LuBiF6 (space group P-6) was studied in r²SCAN+rVV10, where its mean atomic volume equals 13.6 A^3/atom.
Within GGA-PBE, RbCuHfS$_{3}$ (space group Cmcm) is found to have a density ρ of 5.11 g/cm³, an energy relative to the most stable decomposition products of -107 meV atom⁻¹ and a cohesive energy per atom of 4.59 eV atom⁻¹.
RbAuS (space group Cmcm) was studied in rev-vdW-DF2, where its mean atomic volume equals 29.6 A^3/atom. Experimentally, it has a volume of 29.63 Å³/atom (diffraction).
Within GGA-PBE, Ce$_{2}$Cd$_{2}$Ga$_{6}$Sb$_{9}$ (space group P$\bar{3}$m1) is found to have a density ρ of 5.71 g/cm³, an energy relative to the most stable decomposition products of 29 meV atom⁻¹ and a cohesive energy per atom of 2.96 eV atom⁻¹.
Within r²SCAN, KMnBe3As3 (space group P4mm) is found to have a largest atomic magnetic moment of 3.74 Bohr magnetons, a magnetization of 0.00 T and a magnetic energy difference ΔE = E$_{other}$ − E$_{FM}$ (lowest-energy other order) of -443 meV per magnetic atom.
Within r²SCAN, SrLa$_{2}$Ti$_{2}$O$_{7}$ (space group I4/mmm) (remark: the magnetic order is undecided) is found to have a largest atomic magnetic moment of 0.42 Bohr magnetons, a magnetization of 0.00 T, an absolute value of the spin polarization at E$_{F}$ of 0.0 % and a magnetic energy difference ΔE = E$_{other}$ − E$_{FM}$ (lowest-energy other order) of -1 meV per magnetic atom.
Ti$_{2}$Ag (space group I4/mmm) was studied in r²SCAN, where its density ρ equals 6.60 g/cm³, its energy relative to the most stable decomposition products equals -6 meV atom⁻¹, its cohesive energy per atom equals 4.12 eV atom⁻¹ and its N(E$_{F}$) equals 0.54 per eV per atom.
Within GGA-PBE, NaS3 (space group C2/c) is found to have a ΔH$_{f}$ of -0.42 eV atom⁻¹.